DFT results

* hexagonal CoCu (P-6m2): DFT (PBE) atomic volume 11 Å³ per atom
* tetragonal Sr₂TiSnO₆ (I4/m): MACE-MPA-0 (machine-learned potential) atomic volume 13 Å³ per atom
* cubic HfO2 (Fm-3m): r2SCAN+SOC atomic volume 11 Å³ per atom [experiment: volume = 11.15 Å³/atom (diffraction)]
* tetragonal ordered Cd₀.₅Hg₀.₅I₂ (P-4m2): PBE+D3(BJ) atomic volume 40 Å³ per atom
* orthorhombic FeCoMnNi (Pmmm): vdW-DF-cx (remark: not the ground state) atomic volume 10 Å³ per atom
* hexagonal Cu₆GaBi (P-6m2), biaxial ε_∥ = +1%, (0001) plane: PET-OMat-S (machine-learned potential) atomic volume 15 Å³ per atom
* hexagonal TiMoS₄ (P-6m2): PBE+D3(BJ) atomic volume 18 Å³ per atom
* orthorhombic TiSi (Cmmm), biaxial ε_∥ = -3%, (001) plane: DFT (PBEsol) atomic volume 14 Å³ per atom
* tetragonal HfZrGe₂O₈ (I-4m2), biaxial ε_∥ = -1.5%, (001) plane: SevenNet-l3i5 (machine-learned potential) atomic volume 12 Å³ per atom
* rhombohedral NiCu₂Al (R-3m), uniaxially strained by +0.75% along [0001]: vdW-DF-cx atomic volume 12 Å³ per atom
* α-MoSi₂ (I4/mmm), biaxial ε_∥ = -1.5%, (110) plane: DFT (PBE) atomic volume 13 Å³ per atom [experiment: unstrained MoSi2 (I4/mmm): volume = 13.42 Å³/atom (diffraction)]
* trigonal Ga₂AlP₂As (P3m1), uniaxially strained by +1% along [1-100]: MACE-MPA-0 (machine-learned potential) atomic volume 22 Å³ per atom
* CoRhAsBi (P3m1): DFT (PBEsol) atomic volume 17 Å³ per atom
* Al, 9 GPa: r2SCAN meta-GGA atomic volume 15 Å³ per atom [experiment: Al (Fm-3m) at ambient pressure: volume = 16.41 Å³/atom (diffraction)]
* monoclinic ordered Sc₀.₆In₀.₄N (C2/m): DFT-LDA atomic volume 11 Å³ per atom
* tetragonal ordered Ba₀.₅Sr₀.₅O (P4/mmm): PBEsol+D3(BJ) atomic volume 19 Å³ per atom
* CuGaOTe (P3m1), at 4.5 GPa: PBE+U atomic volume 18 Å³ per atom
* rhombohedral RuNi (R-3m), biaxial ε_∥ = +2%, (0001) plane: SevenNet-0 (machine-learned potential) atomic volume 13 Å³ per atom
* rocksalt SrTe (Fm-3m), biaxial ε_∥ = +1.6%, (001) plane: DFT-LDA atomic volume 36 Å³ per atom
* Ti3Ru5RhAl3 (P4mm), +3% uniaxial strain along [100]: PET-OMat-S (machine-learned potential) atomic volume 14 Å³ per atom
* zincblende HgTe: r2SCAN+D3(BJ) atomic volume 35 Å³ per atom [experiment: volume = 33.50 Å³/atom (diffraction)]
* rocksalt BaS: DFT (PBE) atomic volume 33 Å³ per atom [experiment: volume = 32.58 Å³/atom (diffraction)]
* orthorhombic MgSnO₂ (Imma): DFT-LDA atomic volume 16 Å³ per atom
* orthorhombic PHF₂ (P2₁2₁2₁), 6 GPa: DFT-LDA atomic volume 9 Å³ per atom
* monoclinic Na₃AlP₂ (C2/c), biaxial ε_∥ = -1.5%, (001) plane: PET-OMat-S+D3(BJ) (machine-learned potential) atomic volume 21 Å³ per atom [experiment: unstrained Na3AlP2 (Ibam): volume = 22.63 Å³/atom (diffraction)]
* K2Br3 (R-3c), at 6 GPa: DFT (PBE) atomic volume 28 Å³ per atom
* zincblende GaN, biaxial ε_∥ = -2.4%, (001) plane: DFT (PBEsol) atomic volume 11 Å³ per atom [experiment: unstrained GaN (P63mc): volume = 11.52 Å³/atom (diffraction)]
* trigonal ordered Cd₀.₅Hg₀.₅Se (P3m1), uniaxially strained by -1.2% along [1-100]: Stillinger-Weber (force field) atomic volume 28 Å³ per atom
* hexagonal InNbC₂ (P6₃mc): DFT (PBEsol) atomic volume 15 Å³ per atom
* orthorhombic ordered Mg₀.₇₅Zn₀.₂₅O (Pmm2), biaxial ε_∥ = +1.5%, (010) plane: PET-OMat-S (machine-learned potential) atomic volume 12 Å³ per atom
* CuAu-ordered In₀.₅Ga₀.₅P (P-4m2): revTPSS atomic volume 23 Å³ per atom
* rhombohedral Ni₄In₇Sb (R3m): DFT (PBE) atomic volume 20 Å³ per atom